Compound	Space group	Case	observed	Functional	Calculated Eg [eV]
monoclinic Cu6In2Rh3Sn	#12	-	-	HISS	0.00
triclinic Br3I5Pt4	#1	-	-	HSE06	2.22
hexagonal Ru5W	#189	-	-	PBEsol+DMFT	0.00
orthorhombic AlSb2Zr	#38	-	-	r²SCAN	0.00
tetragonal AgPtW	#129	biaxial ε∥ = -1.2%, (001) plane	-	HSE06	0.00
tetragonal AlGaIn2P4	#82	-	Al0.25Ga0.25In0.5P (alloy, F-43m): band gap = 2.25 eV (disordered alloy, at direct-indirect crossover composition)	HSE06	2.29
rhombohedral Cd3HgSTe3	#160	-	-	HISS	0.95
Zn2STe	P-4m2	+1.6% uniaxial strain along [001]	unstrained ZnS0.5Te0.5 (alloy): band gap = 2.36 eV	LDA	0.84
half-Heusler TaFeSb	F-43m	+1.6% biaxial strain in the (111) plane	unstrained TaFeSb (F-43m): band gap = 0.53 eV (room-temperature FTIR reflectance)	MS1	0.88
orthorhombic AlCoCuTi	#25	-	-	PBEsol	0.00
Ni3Sn4	C2/m	+2.4% shear strain between [010] and [100]	unstrained Ni3Sn4 (C2/m): band gap = 0 eV (metallic, no gap)	GAM	0.00
half-Heusler LaPtBi	F-43m	-	-	SCAN	0.00
alpha-Bi2O5Se	-	+1.6% uniaxial deformation along [001]	-	HSE12+SOC	4.03
orthorhombic BaO7Te2Zn	#40	biaxial ε∥ = -3%, (001) plane	-	optB88-vdW	2.13
trigonal AgCuF6	#149	+3.6% shear, axes [11-20] and [1-100]	-	HSE06	2.24
monoclinic AlBiTeZn	#8	-	-	TASK	1.44
orthorhombic GaInNSb	#31	-	-	PBEsol	0.00
tetragonal AgLiMgSe4Ti	#82	-	-	PBEsol	1.18
Cd3HgZn2Se6	P3m1	-	-	r²SCAN+D3(BJ)	0.71
trigonal CSi11	#156	-	-	HISS	0.00
tetragonal Al2As4MgSn	#121	-	-	PBE0	2.54
zinc-blende aluminum nitride	-	biaxial ε∥ = +2%, (001) plane	unstrained AlN (zincblende, F-43m): band gap = 5.34 eV	TM	3.05
copper (Cu)	-	+1% uniaxial deformation along [110]	unstrained Cu (Fm-3m): band gap = 0 eV (a metal, no gap)	r²SCAN	0.00
C40 tantalum digermanide	-	-	band gap = 0 eV (C40, a metal, no gap)	LDA	0.00